First-principles data

MgZn$_{4}$S$_{4}$O (Imm2, No. 44) by DFT-PBEsol -> mean electron effective mass 0.19 m_e
NiAl, thin film exposing the (11$\bar{2}$0) face, about 8 Å thick ({110} on the underlying cubic axes), with Sn for the outermost Al by DFT-r2SCAN -> density of states within about 0.2 eV of the Fermi level 0.682 states/eV per atom
ordered Sr$_{0.5}$Ca$_{0.5}$Cd$_{2}$Sb$_{2}$ (010) surface (C2/m, No. 12), 9.4 Å film by AM05 -> electron affinity 2.95 eV
CuNiSeTe (11$\bar{2}$0) surface (R3m, No. 160), 3.7 Å film by DFT-PBEsol -> mean distance to the nearest neighbour 2.345 Å, distance between the film's outermost nuclei 2.537 Å, shortest distance between two atoms 2.311 Å
Li$_{4}$RhH$_{4}$ (001) surface (I4/m, No. 87), 8.0 Å film by DFT-r2SCAN (remark: doubtful: it includes the strain energy of another functional's geometry) -> surface energy 0.68 J/m2
Cs2Ni3Se4 (Fmmm) by DFT-PBE -> lattice constant a 6.255 Å, lattice constant b 10.67 Å, lattice constant c 15.35 Å, density 4.913 g/cm³, mean distance to the nearest neighbour 2.633 Å, shortest distance between two atoms 2.340 Å
1T-HfS2 (P-3m1), sheet, 1 layer by PBE+D3(BJ) -> calculated band gap 1.21 eV; vs expt.: bulk HfS2 (CdI2-type layered hexagonal, P-3m1): band gap 2.01 eV (single crystal, 300 K, optical absorption)
Hf2N2O (I4/mmm), neutral N interstitial, 25-atom cell by r2SCAN+rVV10 -> calculated widest gap near the Fermi level 1.208 eV, calculated gap between filled and empty levels 1.208 eV
PbCd4Se5 (Imm2) by DFT (LDA) -> lattice constant a 4.292 Å, lattice constant b 22.26 Å, lattice constant c 6.095 Å
SnCSi$_{22}$ (Amm2, No. 38) by DFT-PBEsol -> volume 19.5 Å³/atom
Sb$_{2}$Te$_{3}$ (R$\bar{3}$m, No. 166), Sn on the Sb site, under -1% of biaxial strain in the (0001) plane, 1 in 14 by PBE+D3(BJ) (remark: doubtful) -> substitution energy -0.35 eV
PtPdSi2 (Pmn21), (010) surface, 11.1 Å film by vdW-DF -> work function 4.86 eV